[PET-OMat-S (machine-learned potential)] MgMn6SnGe5 (P-6m2): formation energy from the elements = -0.14 eV/atom
[PBE] Ba2TaSnO6 (Fm-3m): formation energy from the elements = -2.61 eV/atom
[r²SCAN] cadmium mercury telluride Cd₄HgTe₅ (Imm2): formation energy from the elements = -0.49 eV/atom
[LDA] tantalum niobium carbide Ta₂NbC₃ (Immm) (remark: doubtful: it includes the strain energy of another functional's geometry): formation energy from the elements = -0.66 eV/atom
[PBEsol] tantalum arsenide Ta₅As₄ (I4/m): formation energy from the elements = -0.56 eV/atom
[PET-OMat-S (machine-learned potential)] SnGe3 (C2/m): formation energy from the elements = 0.06 eV/atom
[LDA] Al3As2Sb (P3m1) (remark: doubtful: it includes the strain energy of another functional's geometry): formation energy from the elements = -0.34 eV/atom
[revPBE] Ag₂BrI (C2/m) (remark: doubtful: it includes the strain energy of another functional's geometry): formation energy from the elements = -0.32 eV/atom
[PBE+D3(BJ)] P-AuBr, 2D sheet, number of layers: 1: formation energy from the elements = -0.10 eV/atom
[PBE] Ga2AlInO6 (Cm): formation energy from the elements = -2.01 eV/atom
[PBEsol+D3(BJ)] gallium selenide GaSe (P-6m2) (remark: doubtful: it includes the strain energy of another functional's geometry): formation energy from the elements = -0.50 eV/atom [observed: formation enthalpy = -159 kJ/mol (298 K)]
[PET-MAD-S 1.6 (machine-learned potential)] indium aluminum arsenide In₂AlAs₃ (Cmc2₁): formation energy from the elements = -0.44 eV/atom
[SevenNet-l3i5 (machine-learned potential)] iron copper palladium nitride Fe₅CuPd₂N₂ (I4/mmm): formation energy from the elements = -0.14 eV/atom
[PBEsol+D3(BJ)] PbSb2O6-type CaSb2O6 (P-31m) (remark: doubtful: it includes the strain energy of another functional's geometry): formation energy from the elements = -2.06 eV/atom
[PET-MAD-S 1.6 (machine-learned potential)] zinc-blende ZnS (F-43m): formation energy from the elements = -1.02 eV/atom [observed: formation enthalpy = -205.98 kJ/mol (sphalerite, 298.15 K)]
[PET-OMat-S (machine-learned potential)] Zn₂CdMgSe₂S₂ (Cm): formation energy from the elements = -0.86 eV/atom